Task: estimate the r2SCAN+D3(BJ) result for Pb substituting for Sn (site 2 of 3) in VSn3S6Se2 in #10 (1 out of 6).
Answer: cell length a 6.427 Å, cell length b 3.594 Å, cell parameter along the c axis 11.96 Å, mean distance between the dopant and its 6 nearest neighbours 2.742 Å and change in cell volume per atom 0.988 %

Task: estimate the SG4 result for BaSr5O6 in #12 (remark: doubtful).
Answer: CBM effective mass 0.51 mₑ

Q: What does DFT-r2SCAN give for Ag substituting for Cu (8-fold site) in YCu3Ga2 in Cmmm (1 in 18)?
A: The energy of substitution is 0.51 eV.

Task: estimate the DFT-HSE06 result for a (100) film of YRh2B2C (thickness ≈ 8 Å, Ir substituted for the outermost Rh).
Answer: density of states N(E) averaged over approximately EF ± 0.2 eV 0.230 states/eV per atom

Task: estimate the DFT-PBEsol result for a neutral missing P atom (next to 2 Ga and 2 In) in In3GaP4 in #115 (pure-element reservoirs, 32-atom supercell).
Answer: formation enthalpy 2.74 eV

Task: estimate the vdW-DF3-opt2 result for a neutral Ta-on-Y antisite defect (site 2 of 2) in Y3TaPt12 in #123 (pure-element reservoirs, 32-atom supercell) (remark: doubtful: it includes the strain energy of another functional's geometry).
Answer: formation enthalpy 1.33 eV

Q: What does HSE06+D3 give for a sheet of RhPoBr in #12 (1 monolayer)?
A: The conduction band minimum below the vacuum level is 3.73 eV.

Q: What does DFT-HSE06 give for the (11-20) surface of Na2CdSTe in P3m1 (11.4 Å film)?
A: The computed Eg^dir is 2.475 eV.

Q: What does DFT-PBEsol give for Hf4Mo3 in #12?
A: The density of states N(E) averaged over approximately EF ± 0.4 eV is 1.246 states/eV per atom.

Q: What does DFT-PBEsol give for a neutral W vacancy in WCr2PtN in P4/mmm (40-atom cell)?
A: The density of states N(E) averaged over approximately EF ± 0.4 eV is 0.898 states/eV per atom, the total spin magnetic moment of the cell is 0.001 μ_B and the largest on-site spin moment is 1.133 μ_B.

Q: What does DFT-PBEsol give for the (0001) surface of Au4Zn in #166 (11.4-Å-thick slab)?
A: The computed VBM–CBM gap is 0.00 eV.

Q: What does DFT (LDA) give for the (110) surface of MgPtCuIn in #216 (9.0-Å-thick slab) (remark: doubtful)?
A: The density of states N(E) averaged over approximately EF ± 0.2 eV is 0.281 states/eV per atom.

Q: What does DFT-PBEsol give for Ni3Ti-type TiPt3?
A: The volume is 14.8 Å3/atom.
Measurements on TiPt3 (P-3m1) find a volume of 14.61 Å³/atom (diffraction).

Q: What does rev-vdW-DF2 give for a neutral Ge-on-Pt antisite defect (next to 12 Pt) in Pt7Ge in #225 (Pt-rich limit, 32-atom supercell)?
A: The formation enthalpy is 0.76 eV.

Q: What does DFT-HSE06 give for Zr4ZnPd17Ag2 in I4mm?
A: The density of states N(E) averaged over approximately EF ± 0.4 eV is 0.220 states/eV per atom.

Q: What does HISS+SOC give for the (100) surface of YAlN2 in #33 (11.9-Å-thick slab)?
A: The valence band maximum below the vacuum level is 3.98 eV.

Q: What does DFT-r2SCAN give for V substituting for Hg in stannite Cu2HgGeS4 in I-42m (1 in 5)?
A: The cell length a is 5.494 Å, the cell parameter along the c axis is 10.45 Å, the mean distance between the dopant and its 4 nearest neighbours is 2.395 Å and the change in cell volume per atom is -0.931 %.

Task: estimate the DFT-r2SCAN result for the (100) surface of GaAl2AsSb2 in #119 (6.4-Å-thick slab).
Answer: conduction band minimum below the vacuum level 4.82 eV

Q: What does vdW-DF3-opt2 give for the (100) surface of AuSnSb2 in #65 (5.9-Å-thick slab) (remark: doubtful: it includes the strain energy of another functional's geometry)?
A: The specific surface energy is 0.44 J/m2.

Q: What does DFT-PBEsol give for Mg2Cu3P in #194?
A: The volume is 13.7 Å3/atom.

Task: estimate the DFT-HSE06 result for Li substituting for Ag (10-fold site) in SrAg8Ga4 in #2 (1 out of 16).
Answer: density of states N(E) averaged over approximately EF ± 0.4 eV 0.263 states/eV per atom

Q: What does DFT-r2SCAN give for a neutral missing Al atom (site 1 of 3) in Sr2Zn3Al4Si in #115 (30 atoms/cell)?
A: The density of states N(E) averaged over approximately EF ± 0.4 eV is 0.350 states/eV per atom.

Q: What does DFT-PBEsol give for a neutral missing Rh atom (site 3 of 3) in Ca2Rh4Sn3Sb in #115 (30 atoms/cell)?
A: The density of states N(E) averaged over approximately EF ± 0.4 eV is 0.509 states/eV per atom.

Task: estimate the vdW-DF-cx result for the (010) surface of TlF3 in Pnma (3.5 Å film) (remark: doubtful: it includes the strain energy of another functional's geometry).
Answer: specific surface energy 0.44 J/m2